Simulation summary

TiTaWCo (F-43m) / DFT-PBEsol / compression modulus 224 GPa
AlOs8 (No. 139) / PET-OMat-S (machine-learned potential) / wavenumber of the lowest-lying optical phonon at the Brillouin zone centre (negative if imaginary) -144.5 cm-1
CuPt2Co (No. 123) / PET-OMat-S (machine-learned potential) / VRH shear modulus G 78.80 GPa / Young's modulus E in the Hill approximation 207.2 GPa / elastic stiffness constant C11 329.7 GPa / elastic stiffness constant C12 92.90 GPa / elastic stiffness constant C13 149.7 GPa / elastic stiffness constant C33 238.2 GPa
WCa2O4 (No. 139) / WC / calculated electronic band gap 0.00 eV
CrO (P42/mmc), -2.4% biaxial strain in the (001) plane / DFT-r2SCAN (remark: doubtful) / orientationally averaged effective hole mass (harmonic average) 3.216 m_0
CrBi4Te7 (C2/m), -1.6% biaxial strain in the (010) plane / CHGNet 0.3.0 (machine-learned potential) / energy relative to the unstrained structure 1.255 meV per atom / mean in-plane normal stress in the tension-positive convention -0.401 GPa
2H-carborundum, wurtzite starting geometry / DFT-PBEsol / static εr 10.7; vs experiment: SiC (phase not stated): static permittivity = 9.72 (300 K)
Cu3AgCo (No. 160), (0001) biaxial strain, ε = -3% / DFT-PBEsol / average DOS within approximately ±0.2 eV of the Fermi level 0.557 states/eV per atom / spin polarization near EF -43.34 % / maximum spin magnetic moment on a single atom 1.504 μ_B / mean in-plane normal stress in the tension-positive convention -11.93 GPa
InBN2 (No. 160) / DFT-r2SCAN / orientationally averaged effective hole mass (harmonic average) 0.359 m_0
CuPdPtMo (No. 216) / DFT-PBEsol (remark: without LO-TO splitting) / ω_max(Γ) 181 cm-1
CdBaNaAs (No. 129) / DFT-r2SCAN / cell volume per atom 30.3 Å³ per atom
PbGe2SSe2 (Imm2) / DFT-r2SCAN / largest S–ligand distance in the first coordination shell 2.954 Å
In4NaI5 (No. 166) / DFT-HSE06 / calculated min. direct gap 2.063 eV / orientationally averaged effective hole mass (harmonic average) 0.350 m_0 / VRH shear modulus G 6.01 GPa / Young's modulus E in the Hill approximation 15.79 GPa / elastic stiffness constant C11 20.91 GPa / elastic stiffness constant C12 8.80 GPa
C6H8N10O10 (No. 2), (001) biaxial strain, ε = +0.5% / r2SCAN+D3(BJ) / cell volume per atom 9.9 Å³ per atom; vs experiment: unstrained C6H8N10O10 (P-1): volume = 10.11 Å³/atom (173 K, diffraction)
Cu5RhPt2 (P3m1) / DFT-PBEsol / calculated electronic band gap 0.00 eV
Hg2Zn3Te5 (R3m) / PET-MAD-S 1.6 (machine-learned potential) / formation energy from the elements -0.42 eV per atom